DFT results

Task: estimate the DFT-r2SCAN result for tetragonal Ga3GeLa2Rh4 [P-4m2, no. 115].
Answer: cell volume per atom 18.8 A^3/atom

Q: What does r2SCAN+rVV10 give for orthorhombic Au2KRbS2 [Amm2, no. 38]?
A: The cell volume per atom is 27.6 A^3/atom.

Q: What does DFT-r2SCAN give for trigonal NaO3RbSe [P-3m1, no. 164]?
A: The cell volume per atom is 16.7 A^3/atom.

Q: What does r2SCAN+U give for tetragonal CoF6K2Zn [P4/mmm, no. 123]?
A: The cell volume per atom is 13.3 A^3/atom.

Q: What does DFT-r2SCAN give for Cs2Bi2Al2O7 [P-3m1]?
A: The cell volume per atom is 20.1 A^3/atom.

Q: What does r2SCAN+rVV10 give for rhombohedral CeNp3Rb3S8 [R-3m, no. 166]?
A: The cell volume per atom is 30.0 A^3/atom.

Q: What does DFT-r2SCAN give for Sr8In [I4/mmm]?
A: The cell volume per atom is 48.6 A^3/atom.

Q: What does DFT-r2SCAN give for orthorhombic DyPdSn [Pnma, no. 62]?
A: The cell volume per atom is 21.9 A^3/atom.
When it is measured, the volume is 21.63 Å³/atom (diffraction).

Q: What does r2SCAN+rVV10 give for triclinic C5H11O6P [P-1, no. 2]?
A: The cell volume per atom is 8.7 A^3/atom.
In experiments on it, the volume is 9.09 Å³/atom (100 K, diffraction).

Task: estimate the DFT-r2SCAN result for FeNi3 [Imm2].
Answer: cell volume per atom 10.9 A^3/atom
Measurements on FeNi3 (Pm-3m) find a volume of 11.14 Å³/atom (diffraction).

Task: estimate the DFT-r2SCAN result for trigonal C2Nb3 [P-3m1, no. 164].
Answer: cell volume per atom 13.0 A^3/atom

Task: estimate the DFT-r2SCAN result for rhombohedral Cr3Na3Se8Sn [R-3m, no. 166].
Answer: cell volume per atom 22.5 A^3/atom

Q: What does r2SCAN+rVV10 give for monoclinic Cl8InNaSr2 [P2/m, no. 10]?
A: The cell volume per atom is 28.5 A^3/atom.

Task: estimate the DFT-r2SCAN result for monoclinic Ca3Ga4Ir2 [C2/m, no. 12].
Answer: cell volume per atom 20.8 A^3/atom

Task: estimate the DFT-r2SCAN result for orthorhombic CaIn3Pt [Pnma, no. 62].
Answer: cell volume per atom 23.7 A^3/atom

Q: What does DFT-r2SCAN give for tetragonal Ga2MoNi9 [P4/mmm, no. 123]?
A: The cell volume per atom is 11.2 A^3/atom.

Q: What does DFT-r2SCAN give for tetragonal Al4AuRh5 [P4/mmm, no. 123]?
A: The cell volume per atom is 13.7 A^3/atom.

Task: estimate the DFT-r2SCAN result for monoclinic Au6Hf2Zr [C2/m, no. 12].
Answer: cell volume per atom 18.7 A^3/atom

Task: estimate the DFT-r2SCAN result for cubic ClNa6O5P [F-43m, no. 216].
Answer: cell volume per atom 15.7 A^3/atom

Task: estimate the DFT-r2SCAN result for Yb2NiOs3 [R-3m].
Answer: cell volume per atom 16.8 A^3/atom

Task: estimate the DFT-r2SCAN result for cubic GaMgPtSc [F-43m, no. 216].
Answer: cell volume per atom 17.2 A^3/atom

Q: What does DFT-r2SCAN give for monoclinic Ba2GdO6Pa [C2/m, no. 12]?
A: The cell volume per atom is 17.0 A^3/atom.

Q: What does DFT-r2SCAN give for trigonal Cu8In3Mg [P3m1, no. 156]?
A: The cell volume per atom is 14.4 A^3/atom.

Task: estimate the DFT-r2SCAN result for Pt2NiAl [I4/mmm].
Answer: cell volume per atom 13.6 A^3/atom

Task: estimate the r2SCAN+rVV10 result for tetragonal Cl8S9Ta4 [I4mm, no. 107].
Answer: cell volume per atom 25.0 A^3/atom

Task: estimate the r2SCAN+rVV10 result for monoclinic NiPuRbSe3 [P21/m, no. 11].
Answer: cell volume per atom 28.7 A^3/atom

Q: What does DFT-r2SCAN give for orthorhombic CaCu2Si4Y [Amm2, no. 38]?
A: The cell volume per atom is 17.1 A^3/atom.

Q: What does r2SCAN+U give for trigonal O6PuScSr [P-31c, no. 163]?
A: The cell volume per atom is 15.2 A^3/atom.

Task: estimate the r2SCAN+rVV10 result for Cs6UO6 [R-3].
Answer: cell volume per atom 24.2 A^3/atom

Task: estimate the DFT-r2SCAN result for ScPd2Al2 [C2/m].
Answer: cell volume per atom 16.8 A^3/atom

Task: estimate the DFT-r2SCAN result for triclinic N2OZr2 [P1, no. 1].
Answer: cell volume per atom 13.1 A^3/atom

Q: What does DFT-r2SCAN give for Sr2IrPtAl4 [Amm2]?
A: The cell volume per atom is 22.3 A^3/atom.